When tetragonal Al3Ga5N8 (#119) is calculated with HSE06@PBE, the calculated band gap is 3.87 eV.
In experiments on bulk Pd0.5Co0.5 (alloy), the band gap is 0 eV (metallic, no gap). We ran GGA-PBEsol on the (10-10) face of rhombohedral CoPd (#166) (3.8 Å film) and found that its calculated band gap is 0.00 eV.
In the lab, YbS (Fm-3m) shows a band gap of 1.0 eV (approximate). When rock-salt ytterbium monosulfide is calculated with r²SCAN+rVV10 (remark: 4f levels left out), the calculated band gap is 2.42 eV.
Experimentally, LiNbO3 (trigonal, R3c) has a band gap of 4.2 eV (single crystal). When ilmenite-type lithium niobate (#148) is calculated with GGA-PBE, the calculated band gap is 4.01 eV.
We ran GGA-PBEsol on the (100) face of monoclinic WMo5 (#12) (3.8 Å film) and found that its calculated band gap is 0.00 eV.
When monoclinic Rb6ClBr5 (#12) is calculated with GGA-PBEsol, the calculated band gap is 4.11 eV.
In the lab, WSSe (P3m1) shows an optical gap of 1.84 eV (film, 1 layer, photoluminescence band centre). We ran r²SCAN+rVV10 on a 2D form of orthorhombic WSSe (#44) (1 layer) and found that its calculated band gap is 1.82 eV.
When the (11-20) face of rhombohedral ZrTiN2 (#166) (4.7 Å film) is calculated with GGA-PBE, the calculated band gap is 0.00 eV.